Computed values

stannite-type SnZnCu₂Se₄, under biaxial strain of -0.8% in the (001) plane
functional: DFT (PBEsol)
unit cell dimension a: 5.620 Å
cell parameter along the c axis: 11.45 Å
crystal density: 5.761 g/cm^3
average nearest-neighbor distance: 2.417 Å
minimum distance from Se to its nearest neighbors: 2.383 Å
distance from Se to its farthest first-shell neighbor: 2.586 Å
experimental value: unstrained SnZnCu2Se4 (stannite, I-42m): a = 5.681, c = 11.34 Å (300 K), density 5.675 g/cm³ (300 K, X-ray)

ordered W₀.₅Mo₀.₅STe, 2D slab, +4% equibiaxial in-plane strain
functional: MS2
remark: doubtful: so small a gap may close between the k-points
computed Eg: 0.08 eV

zinc-blende CdS (space group F-43m)
functional: LDA+SOC
me*: 0.10 m₀
experimental value: CdS (wurtzite, P63mc): electron mass 0.21 m_e (300 K)

CuAl2-type CrSb₂, FM ordering
functional: revTPSS
total magnetic moment per atom: 0.70 μB per atom
experimental value: CrSb2 (I4/mcm): saturation moment per atom 0.4 μB (saturation moment)

AlGaInP₃ (space group P3m1, no. 156), strained +4.5% in shear between [0001] and [11-20]
functional: GW (G₀W₀@PBE)
computed Eg: 1.58 eV

Janus SnSSe (space group P3m1), +1% biaxial strain in the (0001) plane
functional: PBE+D3(BJ)
cell volume per atom: 24.3 Å³/atom

wurtzite AlSb (space group P63mc)
functional: SevenNet-l3i5 (machine-learned potential)
cell volume per atom: 30.3 Å³/atom
experimental value: AlSb (F-43m): volume 28.86 Å³/atom (diffraction)

SnGe₇Si₄ (space group Cm, no. 8)
functional: DFT (PBE)
enthalpy of formation: 0.06 eV/atom

CsCl-type CoSi (space group Pm-3m)
functional: DFT-LDA
total magnetic moment per atom: 0.13 μB per atom

WNb (space group Pm-3m, no. 221)
functional: DFT (r2SCAN)
remark: doubtful: it includes the strain energy of another functional's geometry
ΔE relative to Cmme: 7.41 meV atom⁻¹

KH₂PO₃S (space group Cm, no. 8), under biaxial strain of +2% in the (100) plane
functional: DFT (PBEsol)
me*: 0.45 m₀

ReGe2 (space group C2/m)
functional: DFT (r2SCAN)
compression modulus: 172 GPa

ReMoS₃Se (space group P3m1, no. 156), under biaxial strain of +3% in the (0001) plane
functional: DFT-LDA
density of states within about 0.2 eV of the Fermi energy: 0.573 states/eV per atom

wurtzite BeO (space group P63mc), +1.6% uniaxial strain along [0001]
functional: Tersoff (force field)
cell volume per atom: 7.5 Å³/atom
experimental value: unstrained BeO (P63mc): volume 6.90 Å³/atom (diffraction)

ordered Sc₀.₅In₀.₅N (space group R-3m, no. 166), under biaxial strain of -1.6% in the (0001) plane
functional: DFT (PBE)
cell volume per atom: 12.1 Å³/atom

ordered In₀.₂₅Ga₀.₇₅Te₀.₂₅Se₀.₇₅ (space group P3m1, no. 156), under biaxial strain of +3% in the (0001) plane
functional: MACE-MPA-0+D3(BJ) (machine-learned potential)
E(ε) − E(0): 11.81 meV atom⁻¹
mean in-plane stress σ∥ (positive = tensile): 2.216 GPa

Al₂InN₃ (space group Immm, no. 71)
functional: DFT (r2SCAN)
me*: 0.36 m₀

Ce₂NAs (space group P3m1, no. 156)
functional: PBE0
computed Eg: 1.74 eV

ordered Hf₀.₂₅Ti₀.₇₅O₂ (space group C222, no. 21)
functional: DFT (PBEsol)
unit cell dimension a: 5.397 Å
b: 9.840 Å
cell parameter along the c axis: 5.403 Å
crystal density: 5.209 g/cm^3
average nearest-neighbor distance: 1.937 Å
minimum distance from Ti to its nearest neighbors: 1.911 Å

Al₂GaSb₂As (space group Imm2, no. 44)
functional: revPBE
cell volume per atom: 28.4 Å³/atom

Zr₂Rb₂O₅ (space group P4/mmm, no. 123)
functional: optB88-vdW
computed minimum vertical band gap: 1.809 eV

BiCo₂CuO₄ (space group C2/m, no. 12)
functional: PBE+U
computed Eg: 0.00 eV

MnP-type FeP (space group Pnma, no. 62)
functional: rSCAN
remark: doubtful
density of states within about 0.2 eV of the Fermi energy: 0.083 states/eV per atom

ordered Mg₀.₅Cd₀.₂₅Zn₀.₂₅O (space group P3m1, no. 156), under biaxial strain of -2% in the (11-20) plane
functional: PET-OMat-S (machine-learned potential)
lowest zone-centre optic mode frequency (negative when imaginary): 57.83 cm-1